C28H32CdO9 (C2): theory against experiment

Volume: calculated: r2SCAN+D3(BJ) 9.068 Å³/atom; rVV10 9.167 Å³/atom; HSE06+D3 9.223 Å³/atom; MACE-MPA-0+D3(BJ) (machine-learned potential) 9.838 Å³/atom; r2SCAN+rVV10 9.01 Å³/atom | experiment: 9.73 Å³/atom (295 K, diffraction)